1. Ga$_2$Al$_2$P$_3$Sb (C2, monoclinic): r2SCAN (remark: without LO-TO splitting) highest phonon wavenumber at q = 0 (without LO–TO splitting) 434 cm-1
2. sodium silver antimonide (Na$_3$Ag$_3$Sb$_2$) (R$\bar{3}$m, rhombohedral), +2% [0001] uniaxial strain, lateral dimensions fixed: vdW-DF2 E$_{strained}$ − E$_{unstrained}$ 1.028 meV per atom, uniaxial normal stress (compression negative) 0.644 GPa
3. L12 Fe$_3$Pt, (110) plane strained biaxially by +2.4%, remaining dimensions unchanged: HSE06 electronic DOS in a window of about ±0.2 eV centered on the Fermi energy 0.310 states/eV per atom, spin polarization near E$_F$ -40.72 %, max. atomic spin moment m$_s$ 3.334 μB [experimental value: unstrained Fe3Pt (ordered fcc, Pm-3m): ordered moment = 2.7 μB (for Fe)]
4. H2AsPZrO6 (P3m1): HSE06+D3 maximum phonon frequency at Γ (simulation cell) 2533 cm-1
5. Ru-Ni-Rh compound RuNiRh (I4mm, tetragonal): r2SCAN resistivity ρ at 300 K 11.4 μΩ cm
6. ZnGa$_2$SiN$_4$ (I$\bar{4}$2m, tetragonal): LDA theoretical bandgap energy 2.90 eV
7. hafnium telluride (HfTe$_2$) (P$\bar{3}$m1, trigonal), at p = 1 GPa: optB88-vdW atomic volume 30.6 Å³ per atom
8. lutetium oxide (Lu$_2$O$_3$) (R$\bar{3}$, rhombohedral): r2SCAN (remark: without LO-TO splitting) highest phonon wavenumber at q = 0 (without LO–TO splitting) 630 cm-1 [experimental value: Lu2O3 (Ia-3): highest zone-centre phonon = 612 cm⁻¹ (Raman)]